According to r2SCAN, O8 P2 Ta1 Tl1 (space group C2/m) has a formation enthalpy of -2.48 eV/atom.

According to r2SCAN, CaIrSn intermetallic (space group P4/nmm) has a formation enthalpy of -0.61 eV/atom.

At the r2SCAN level, Ca3NiGa3Ge2 (space group P-62m) shows a formation enthalpy of -0.56 eV/atom.

According to r2SCAN+rVV10, C₆H₁₅N₃OP₂ (space group P-3) has a formation enthalpy of -0.21 eV/atom.

According to r2SCAN, Cu6 Ge1 Nb1 S8 (space group P6₃mc) has a formation enthalpy of -0.55 eV/atom.

According to r2SCAN, hafnium nickel phosphide (Hf₄Ni₃P₈) (space group P-4m2) has a formation enthalpy of -0.96 eV/atom.

According to r2SCAN, LaNiCuGa₂ intermetallic (space group P4/nmm) has a formation enthalpy of -0.52 eV/atom.

At the r2SCAN level, Ag8Sb (space group I4/mmm) shows a formation enthalpy of 0.03 eV/atom.

According to r2SCAN+rVV10, TlMgPO4·6H2O (space group Pmn21) has a formation enthalpy of -1.47 eV/atom.

At the r2SCAN level, Al2 Hf2 Ir2 Mg1 Mn1 (space group P-4m2) shows a formation enthalpy of -0.70 eV/atom.

According to r2SCAN, gold bismuth phosphide (Au₂BiP₂) (space group C2/m) has a formation enthalpy of -0.11 eV/atom.

According to r2SCAN, CaMg2Pd2Sn2 (space group R-3m) has a formation enthalpy of -0.58 eV/atom.

According to r2SCAN, ZrRhIr intermetallic (space group P6₃/mmc) has a formation enthalpy of -0.79 eV/atom.

At the r2SCAN level, Ca3Al5 (space group Cmcm) shows a formation enthalpy of -0.32 eV/atom.

According to r2SCAN, Ti₃Ni₂Pd intermetallic (space group P4/mmm) has a formation enthalpy of -0.40 eV/atom.

According to r2SCAN, hafnium zirconium silicide (HfZrSi) (space group P-62m) has a formation enthalpy of -0.78 eV/atom.

At the r2SCAN level, magnesium titanium trioxide perovskite (space group Pnma) shows a formation enthalpy of -3.16 eV/atom. As measured, MgTiO3 (R-3) has a formation enthalpy of -1570 kJ/mol (298 K, Kubaschewski's thermochemical tables).

According to r2SCAN+rVV10, In2Sn2Bi (space group I4/mmm) has a formation enthalpy of 0.10 eV/atom.

According to r2SCAN+rVV10, Ba3 N3 Si1 (space group Cmce) has a formation enthalpy of -1.03 eV/atom.

At the r2SCAN level, Hf₂Cu₂Al intermetallic (space group P4/mbm) shows a formation enthalpy of -0.31 eV/atom.

According to r2SCAN, Y₂Pd₄GaAl₃ intermetallic (space group P-4m2) has a formation enthalpy of -0.88 eV/atom.

At the r2SCAN level, MgTi₂Pd₈ intermetallic (space group C2/m) shows a formation enthalpy of -0.56 eV/atom.

According to r2SCAN, NiAs-type magnesium selenide (space group P6₃/mmc) has a formation enthalpy of -1.45 eV/atom. In experiments on MgSe (NaCl type (B1), Fm-3m), the formation enthalpy is -272 kJ/mol, or -1.41 eV/atom (298 K).

At the r2SCAN level, silver neptunium sulfide (Ag₅NpS₅) (space group C2/m) shows a formation enthalpy of -0.56 eV/atom.